Calculated properties

| Crystal | Symmetry | Method | Remark | Computed band gap [eV] | observed |
|---|---|---|---|---|---|
| Sr2Ag2USe5 | C2/m | r²SCAN+rVV10 | - | 0.56 | - |
| La2MgN2Cl2 | I4/mmm | HSE06 | - | 1.52 | - |
| potassium sodium cerium bromide (KNa2CeBr6) | R3 | HSE06 | - | 4.85 | - |
| indium oxide (In2O3) | R3m | HSE06 | - | 2.03 | In2O3 (cubic, Ia-3): band gap 2.6 eV (indirect, forbidden) |
| aspartic acid (C4H7NO4) | C2/c | HSE06 | - | 6.42 | - |
| barium palladium oxide (Ba2PdO4) | I4/mmm | HSE06 | - | 0.00 | - |
| cesium calcium zinc fluoride (Cs4CaZn3F12) | R-3m | HSE06 | - | 7.66 | - |
| cesium gallium chromium fluoride (CsGaCrF6) | Imma | HSE06 | - | 2.75 | - |
| NaW6CCl18 | P1 | HSE06 | - | 0.99 | - |
| EuAsO2Cl | P2_1/m | r2SCAN | - | 0.53 | - |
| RbHTeOF4 | C2/c | HSE06 | - | 6.60 | - |
| KSb2F7 | P2_1/c | HSE06 | - | 5.49 | - |
| Ti-Pd-Cu-In compound TiPdCuIn | F-43m | r2SCAN | - | 0.00 | - |
| ytterbium oxybromide (YbOBr) | P4/nmm | HSE06 | - | 3.61 | - |
| silver manganese zirconium oxide (Ag3Mn4ZrO12) | Im-3 | HSE06 | - | 0.00 | - |
| ScPaGe2O8 | I-4m2 | r2SCAN | - | 3.67 | - |
| sodium mercury fluoride (NaHgF3) | P2_13 | HSE06 | - | 3.20 | - |
| bismuth indium telluride (BiIn3Te4) | Immm | HSE06 | - | 0.00 | - |
| thallium difluorophosphate (TlPO2F2) | Cmcm | r²SCAN+rVV10 | - | 4.43 | - |
| TiVS4 | C2/m | r²SCAN+rVV10 | - | 0.00 | - |
| Cs2UBr5F | Cm | r²SCAN+U | - | 1.92 | - |
| CeHO | P4/nmm | HSE06 | - | 2.02 | - |
| francium silver bismuth chloride (Fr2AgBiCl6) | Fm-3m | HSE06 | - | 2.78 | - |
| samarium cobalt antimonide (SmCoSb2) | P4/nmm | r2SCAN | 4f levels left out | 0.00 | - |
| Sr2ZrSe4 | Pbam | HSE06 | - | 1.65 | - |
| praseodymium samarium neptunium nitride (Pr2Sm3NpN6) | C2/m | HSE06 | 4f levels left out | 0.00 | - |
| strontium manganese zirconium selenide (Sr2MnZrSe5) | Cmc2_1 | HSE06 | - | 1.24 | - |
| digallium pentatelluride (Ga2Te5) | Cmc2_1 | HSE06 | - | 1.24 | Ga2Te5 (I4/m): smallest direct gap 1.36 eV (film, optical absorption corrected for scattering) |
| SrLa4Al4TiO15 | Cmmm | r2SCAN | - | 3.09 | - |
| strontium lead antimonide (SrPb2Sb2) | R-3m | r²SCAN+rVV10 | - | 0.00 | - |
| BaMg2O3 | Immm | HSE06 | - | 4.71 | - |
| (NH4)2Cu3(PO3F)4 | P2_1/c | r²SCAN+U+rVV10 | - | 2.48 | - |